DFT results

- SnSi₃C₂Ge₂ in Pm, -0.8% biaxial strain in the (010) plane: GFN1-xTB (tight binding) volume 16.8 Å³/atom
- Co₂GeSi in P2₁, -0.5% uniaxial strain along [010]: PBE volume 11.6 Å³/atom
- HfSi₂O₆ in C222, -0.8% biaxial strain in the (100) plane: PET-OMat-S (machine-learned potential) volume 17.1 Å³/atom
- InSe in I4/mcm: MACE-MPA-0 (machine-learned potential) volume 29.3 Å³/atom
- FeCo₃PdNi₃ in P-4m2, +2.4% uniaxial strain along [001]: PBEsol volume 11.1 Å³/atom
- InAl₇N₈ in P3m1, +1% biaxial strain in the (10-10) plane: MACE-MPA-0+D3(BJ) (machine-learned potential) volume 11.1 Å³/atom
- NaNbSe₃ in R3c: PBEsol volume 24.0 Å³/atom
- InScN2 in R3m: WC volume 15.0 Å³/atom
- Al in Im-3m: PBEsol volume 16.6 Å³/atom [lab value: Al (Fm-3m): volume 16.41 Å³/atom (diffraction)]
- Mg₂ZnO₃ in P4/mmm: rev-vdW-DF2 volume 15.5 Å³/atom
- CdHfO3 in R32: PBEsol volume 13.0 Å³/atom
- RuCoAl₂ in P4/mmm, -1.6% biaxial strain in the (001) plane: SevenNet-l3i5 (machine-learned potential) volume 12.5 Å³/atom
- GaAlB2N4 in Amm2, +1% uniaxial strain along [100]: SevenNet-l3i5+D3(BJ) (machine-learned potential) volume 8.3 Å³/atom
- SnGeSi in Cm, +1.6% biaxial strain in the (100) plane: GFN1-xTB (tight binding) volume 26.1 Å³/atom
- TaNbP₂ in Imm2: PBE volume 15.9 Å³/atom
- SnBiSbTe4 in R3m: rVV10 volume 34.8 Å³/atom
- LaSO in Cmce, -0.75% biaxial strain in the (001) plane: PBEsol volume 18.7 Å³/atom [lab value: unstrained LaSO (Cmce): volume 19.43 Å³/atom (diffraction)]
- Ti₃AlN in Pm-3m, at 1.5 GPa: PBEsol volume 13.5 Å³/atom
- Li₂TaNbS₆ in R3, -1% biaxial strain in the (0001) plane: PET-OMat-S (machine-learned potential) volume 19.5 Å³/atom
- Y4As2S3 in P-6m2: MACE-MPA-0+D3(BJ) (machine-learned potential) volume 25.0 Å³/atom
- PbSi₅C₃Ge₃ in P3m1: PBEsol volume 15.5 Å³/atom
- V₂RuFe in P4/mmm, -1.6% biaxial strain in the (100) plane: RPBE volume 13.0 Å³/atom
- Au₃Pd₂Cu₂Al₂ in P3m1, +0.75% uniaxial strain along [0001]: SevenNet-0 (machine-learned potential) volume 15.3 Å³/atom
- Eu6Pd7Al16 in Fm-3m: PBE+U volume 19.2 Å³/atom